DFT results

Task: estimate the LDA result for a sheet of FeNbSe4 (Cm) (5 layers) (remark: doubtful: it includes the strain energy of another functional's geometry).
Answer: cleavage energy 0.2 J m⁻²

Task: estimate the GGA-PBEsol result for GaAl<sub>3</sub>N<sub>4</sub> (P-43m, #215).
Answer: computed electronic band gap 3.3 eV
Experimentally, Al0.75Ga0.25N (alloy, wurtzite, P63mc) has a band gap of 5.25 eV (film, 300 K, deep-UV photoluminescence).

Q: What does GGA-PBEsol give for the point defect Pt<sub>Ni</sub> in B2 NiMn (1 in 16)?
A: The energy of substitution is -0.4 eV.

Task: estimate the GGA-PBEsol result for CoNiSi<sub>4</sub> (11-20) (R-3m, #166) (3.8 Å film).
Answer: γ<sub>surf</sub> 1.7 J m⁻²

Task: estimate the r²SCAN result for the point defect Se<sub>S</sub>[0] (site 1 of 3) in a sheet of HfSSe (27-atom cell).
Answer: electron affinity (EA) 5.0 eV

Q: What does HSE give for HfZrO<sub>4</sub> (P2<sub>1</sub>, #4)?
A: The computed electronic band gap is 5.8 eV.

Task: estimate the SevenNet-0 (machine-learned potential) result for the point defect Va<sub>Te</sub>[0] in PdPtSTe (Pmm2, #25) (32-atom cell, from the pure elements).
Answer: energy of formation 1.9 eV

Q: What does GGA-PBEsol give for SnGe5 (Imm2) (under +1.6% of biaxial strain in the (100) plane ({110} on the underlying cubic axes))?
A: The lattice parameter a is 4.083 Å, the cell length b is 12.55 Å and the unit-cell parameter c is 5.927 Å.

Task: estimate the r2SCAN+rVV10 result for the point defect Va<sub>K</sub>[0] in parascandolaite (KMgF<sub>3</sub>) (40-atom cell, from the pure elements).
Answer: energy of formation 7.5 eV

Q: What does r²SCAN give for NaCl-type LiH (001) (22.1 Å film) (remark: doubtful)?
A: The closest atom–atom distance is 1.960 Å.

Task: estimate the GGA-PBE result for a two-dimensional (2D) nanosheet of NbWS<sub>4</sub>.
Answer: electron work function 6.0 eV

Q: What does GGA-PBE give for the (100) surface of Sc5InN6 (C2/m) (14.3 Å film)?
A: The ionization energy is 3.0 eV.

Task: estimate the GGA-PBE result for TaSiC<sub>2</sub> (11-20) (R3m, #160) (4.8 Å film).
Answer: electron work function 4.2 eV

Q: What does SevenNet-l3i5+D3(BJ) (machine-learned potential) give for Mg<sub>3</sub>ZnCd<sub>2</sub>S<sub>3</sub>Se<sub>3</sub> (P31m, #157)?
A: The ΔH<sub>f</sub> is -1.0 eV atom⁻¹.

Task: estimate the LDA result for a neutral N vacancy in wurtzite AlN (P63mc) (36-atom cell) (remark: doubtful: the moment doesn't fit the electron count, so bands are partly filled on this k-mesh).
Answer: total magnetization of the cell 0.554 μ_B and largest local magnetic moment (spin contribution) 0.019 μ_B

Q: What does GGA-PBE give for GaAlO<sub>3</sub> (11-20) (R3c, #161) (4.9 Å film)?
A: The electron affinity (EA) is 4.9 eV.